formula	space group	case	functional	theoretical bandgap energy [eV]	expt.
Na2Ta4O11	R-3c	-	B3LYP	5.27	band gap = 4.1 eV (powder, UV-vis diffuse reflectance)
InP (indium phosphide)	-	r2SCAN+rVV10 optimized structure	DD-RSH-CAM with spin-orbit coupling	1.42	band gap = 1.35 eV (sphalerite, at Γ)